Computed values

At the PBE level, CdZnP4 in #22 shows an isotropic shear modulus μ (Hill approximation) of 30.71 GPa, an E_Hill of 76.78 GPa, a Poisson's ratio from the Hill-averaged bulk and shear moduli of 0.250, a polycrystalline P-wave velocity of 4.798 km/s and a transverse elastic wave velocity in the polycrystal of 2.771 km/s.
At the MACE-MPA-0 (machine-learned potential) level, Cs4TiSnI12 in R-3m shows an isotropic shear modulus μ (Hill approximation) of 3.24 GPa, an E_Hill of 8.49 GPa, an elastic stiffness constant C11 of 12.61 GPa, an elastic stiffness constant C12 of 5.15 GPa, an elastic stiffness constant C13 of 4.33 GPa and an elastic stiffness constant C33 of 13.94 GPa.
At the GFN1-xTB (tight binding) level, Ir (iridium) shows an isotropic shear modulus μ (Hill approximation) of 109.6 GPa, an E_Hill of 280.6 GPa, an elastic stiffness constant C11 of 351.2 GPa, an elastic stiffness constant C12 of 143.5 GPa and an elastic stiffness constant C44 of 113.6 GPa. When it is measured, the shear modulus is 214 GPa, the Young's modulus is 538 GPa (fcc, 298 K), the C11 is 580 GPa (single crystal, 300 K), the C12 is 242 GPa (single crystal, 300 K) and the C44 is 256 GPa (fcc, 298 K).
According to PET-OMat-S (machine-learned potential), Pd3AuCu4 in Pmm2 has an isotropic shear modulus μ (Hill approximation) of 46.24 GPa, an E_Hill of 125.8 GPa, a Poisson's ratio from the Hill-averaged bulk and shear moduli of 0.361, a polycrystalline P-wave velocity of 4.312 km/s, a transverse elastic wave velocity in the polycrystal of 2.011 km/s and a Debye temperature from elastic constants of 279.8 K.
According to PET-OMat-S (machine-learned potential), HfNb2WN2 in #99 has an isotropic shear modulus μ (Hill approximation) of 67.39 GPa, an E_Hill of 183.9 GPa, an elastic stiffness constant C11 of 315.8 GPa, an elastic stiffness constant C12 of 188.5 GPa, an elastic stiffness constant C13 of 186.6 GPa and an elastic stiffness constant C33 of 284.4 GPa.
At the PET-MAD-S 1.6 (machine-learned potential) level, TaNbN2 in #156 shows an isotropic shear modulus μ (Hill approximation) of 62.99 GPa, an E_Hill of 173.7 GPa, an elastic stiffness constant C11 of 287.7 GPa, an elastic stiffness constant C12 of 192.0 GPa, an elastic stiffness constant C13 of 166.1 GPa and an elastic stiffness constant C33 of 616.7 GPa.
According to MACE-MPA-0 (machine-learned potential), CdMnSeTe in #119 (remark: not the ground state) has an isotropic shear modulus μ (Hill approximation) of 12.49 GPa, an E_Hill of 33.82 GPa, an elastic stiffness constant C11 of 61.28 GPa, an elastic stiffness constant C12 of 23.47 GPa, an elastic stiffness constant C13 of 33.10 GPa and an elastic stiffness constant C33 of 46.75 GPa.
At the PBE level, Cs2AgGaF6 in #225 shows an isotropic shear modulus μ (Hill approximation) of 9.85 GPa, an E_Hill of 27.36 GPa, an elastic stiffness constant C11 of 47.42 GPa, an elastic stiffness constant C12 of 37.72 GPa and an elastic stiffness constant C44 of 15.78 GPa.
At the SevenNet-l3i5+D3(BJ) (machine-learned potential) level, InAlO3 in #8 shows an isotropic shear modulus μ (Hill approximation) of 60.69 GPa, an E_Hill of 154.4 GPa, a Poisson's ratio from the Hill-averaged bulk and shear moduli of 0.273, a polycrystalline P-wave velocity of 5.870 km/s, a transverse elastic wave velocity in the polycrystal of 3.283 km/s and a Debye temperature from elastic constants of 486.4 K.
According to r2SCAN+rVV10, rhombohedral graphite (carbon) in #166 (started as R-3m (form 1)) has an isotropic shear modulus μ (Hill approximation) of 122.6 GPa, an E_Hill of 295.3 GPa, an elastic stiffness constant C11 of 1110 GPa, an elastic stiffness constant C12 of 189.4 GPa, an elastic stiffness constant C13 of -4.93 GPa and an elastic stiffness constant C33 of 45.25 GPa. Experiment gives C (diamond, Fd-3m) a shear modulus of 534 GPa (natural diamond) and a Young's modulus of 1000 GPa (298 K).
According to MACE-MPA-0 (machine-learned potential), MgHgO2 in #156 has an isotropic shear modulus μ (Hill approximation) of 19.60 GPa, an E_Hill of 54.55 GPa, an elastic stiffness constant C11 of 109.5 GPa, an elastic stiffness constant C12 of 61.96 GPa, an elastic stiffness constant C13 of 60.45 GPa and an elastic stiffness constant C33 of 192.9 GPa.
At the PET-OMat-S (machine-learned potential) level, Mo3CoPt2Si3 in #156 shows an isotropic shear modulus μ (Hill approximation) of 37.08 GPa, an E_Hill of 104.0 GPa, an elastic stiffness constant C11 of 225.3 GPa, an elastic stiffness constant C12 of 164.4 GPa, an elastic stiffness constant C13 of 138.1 GPa and an elastic stiffness constant C33 of 273.6 GPa.